First-principles data

crystal	space group	system	method	remark	result	observed
Si3O4N2H2	I-42m	-	a learned potential, on a structure that the potential relaxed and DFT didn't	-	V_MLIP (MLIP-relaxed geometry, not DFT-relaxed) 14.64 A^3/atom; MLIP formation energy (MLIP-relaxed structure, no DFT relaxation) -2.062 eV per atom; MLIP energy above competing phases (MLIP-relaxed structure, no DFT relaxation) 22 meV atom⁻¹	-
Sc3FeMn2ZnNa3O10	Cm	-	r2SCAN	-	B_0 116 GPa	-
NbFeSb	F-43m	-	r2SCAN	-	calculated E_g 0.74 eV	band gap 0.41 eV (room-temperature FTIR reflectance)
ZnCu4O3	P2/m	-	r2SCAN	-	largest atomic magnetic moment 0.61 μB; spontaneous magnetization 0.01 T; Fermi-level spin polarization magnitude 23 %; lowest energy among non-FM spin configurations, referenced to FM -40.9 meV per magnetic atom	-
PtNi4Co3	P4/mmm	-	LDA	-	largest atomic magnetic moment 1.71 μB; spontaneous magnetization 1.07 T; Fermi-level spin polarization magnitude 74 %; lowest energy among non-FM spin configurations, referenced to FM 59 meV per magnetic atom	-
W3Ge2	C2/m	-	r2SCAN	-	formation energy per atom 0.11 eV per atom	-
Al4Fe2Zn3Te12	P1	-	r²SCAN+rVV10	-	B_0 35 GPa	-
AuFeSr2S4	Pccm	-	r2SCAN	-	density ρ 4.35 g/cm^3; decomposition energy (negative if stable) 121 meV atom⁻¹; cohesion energy 4.25 eV per atom; N(E_F) 0.24 per eV per atom	-
Ti2BC	C2/m	(223) surface	r2SCAN	-	specific surface energy 2.41 J m⁻²	-
ordered HgSn0.5Si0.5As2	I-4	(100)-oriented surface	r²SCAN+rVV10	-	specific surface energy 0.72 J m⁻²	-
VPaBa2O6	Fm-3m	-	HSE06	-	calculated minimum direct band gap 2.64 eV; density ρ 7.34 g/cm^3; decomposition energy (negative if stable) -34 meV atom⁻¹	-
Hf2NaBO6	P2_1/c	-	r2SCAN	-	magnetic moment 0.00 μ_B/atom	-
beta-BeO	-	-	DD-r²SCANH	-	calculated E_g 11.30 eV	BeO (adamantine): band gap 10.5 eV (300 K)
NaCaNdF6	P3	-	r²SCAN0	-	formation energy per atom -4.17 eV per atom	-
Sc2Te3	C2/m	treated as non-magnetic	r²SCAN+rVV10	-	density ρ 5.26 g/cm^3; cohesion energy 4.57 eV per atom; N(E_F) 0.125 per eV per atom	Sc2Te3 (hexagonal): density 5.29 g/cm³ (298 K); Sc2Te3 (phase not stated): cohesive energy 4.38 eV per atom (heats of formation)
Co3B2	P-1	-	r2SCAN	-	mean atomic volume 8.2 A^3/atom	-
SrCe2Se4	I-42d	-	r2SCAN	the magnetic order is undecided	largest atomic magnetic moment 1.02 μB; spontaneous magnetization 0.00 T	-
Fe4MnN5	R3m	-	r2SCAN	-	magnetic moment 0.00 μ_B/atom	-
Cu2InAlSe2S2	P1	-	r2SCAN	-	formation energy per atom -0.72 eV per atom	-
MgCdO2	R-3m	-	r2SCAN	-	shear modulus μ 77 GPa; modulus of elasticity 198 GPa	-
Co6WGe	Fm-3m	-	r2SCAN	-	formation energy per atom 0.18 eV per atom	-
Fe2SiN3	Cmc21	-	r2SCAN	-	magnetic moment 0.00 μ_B/atom	-
TiTl4O4	C2/m	-	r2SCAN	-	mean atomic volume 25.1 A^3/atom	-
CuCdNb4Br4F24	P-1	-	rev-vdW-DF2	the magnetic order is undecided	magnetic moment 0.03 μ_B/atom	-
CoLaO3	P-1	-	r²SCAN+U	-	shear modulus μ 78 GPa; modulus of elasticity 204 GPa	CoLaO3 (R-3c): Young's modulus 83 GPa (ceramic)
Zn2MnSnO6	P2221	-	r²SCAN+U+rVV10	-	magnetic moment 0.00 μ_B/atom	-
CoMo2As3	Pnma	-	r²SCAN+rVV10	-	density ρ 8.59 g/cm^3; decomposition energy (negative if stable) 58 meV atom⁻¹; cohesion energy 4.61 eV per atom; N(E_F) 0.44 per eV per atom	-
Mn4RuIr2Ga	I-4m2	-	r2SCAN	-	largest atomic magnetic moment 3.64 μB; spontaneous magnetization 0.00 T; Fermi-level spin polarization magnitude 0.00 %; lowest energy among non-FM spin configurations, referenced to FM -216 meV per magnetic atom	-
TiPdS2	P4/mmm	-	r²SCAN+rVV10	-	density ρ 5.35 g/cm^3; decomposition energy (negative if stable) 317 meV atom⁻¹; cohesion energy 4.74 eV per atom; N(E_F) 0.58 per eV per atom	-
Y3C9N15	C2/m	-	r²SCAN+rVV10	-	mean atomic volume 15.1 A^3/atom	-
MnMgB4	P6/mmm	-	r2SCAN	the magnetic order is undecided	magnetic moment 0.00 μ_B/atom	-
InCr2Nb3	P-1	-	r2SCAN	-	largest atomic magnetic moment 2.62 μB; spontaneous magnetization 0.00 T; Fermi-level spin polarization magnitude 0.00 %	-